Computed values

Calculations on HfZrRh2Pd2Ag2 (space group Pmmm, #47) (m/n superlattice, m = 1, n = 1) with r²SCAN yield a reflectance at 589 nm of 60.35 %, a refractive index at 589 nm of 5.680, a k (589 nm) of 3.561, a refractive index at 193 nm of 1.157 and a k (193 nm) of 1.994. Calculations on CuRuAl2 (space group P4/mmm, #123) (m/n superlattice, m = 3, n = 3) with HSE06 yield a calculated electronic band gap of 0.00 eV. Calculations on Ti3Sn (space group Pm-3n, #223) with LDA yield a DOS within ~0.4 eV of EF of 1.553 states/eV per atom. Calculations on NiAgIn4 (space group P4/mbm) (2 + 2 superlattice) with vdW-DF3-opt1 yield a DOS within ~0.4 eV of EF of 0.429 states/eV per atom. With SCAN, we obtain for FeB-type titanium monosilicide (remark: doubtful: it includes the strain energy of another functional's geometry) a ΔEf of -0.78 eV/atom. Experimentally, TiSi (Pnma) has a formation enthalpy of -39.2 kcal/mol (orthorhombic). Calculations on PbCdSTe (space group R3m, #160) with r²SCAN yield a ΔEf of -0.52 eV/atom. Calculations on HfZrNb4N2 (space group P4mm) (1 + 1 superlattice) with HSE06 yield an atomic volume of 15.1 Å^3/atom. Calculations on BaLa2O2 (space group I4/mmm) with BLYP yield a DOS within ~0.4 eV of EF of 0.986 states/eV per atom. With HSE06, we obtain for Cu2AlGaO4 (space group P2/m, #10) (m/n superlattice, m = 1, n = 1) a calculated electronic band gap of 2.97 eV. When CuAl0.5Ga0.5O2 (alloy, R-3m) is measured, the band gap is 2.84 eV (optical absorption). With HSE06, we obtain for Gd2BiO2 (space group I4/mmm, #139) a magnetic moment of 2.80 μ_B/atom. With LDA (VWN), we obtain for La2FeIrPd2Sb4 (space group P4mm, #99) (m/n superlattice, m = 1, n = 1) a DOS within ~0.4 eV of EF of 0.654 states/eV per atom. With PBEsol, we obtain for TaMoC2 (space group P-6m2, #187) (m/n superlattice, m = 1, n = 1) a calculated electronic band gap of 0.00 eV.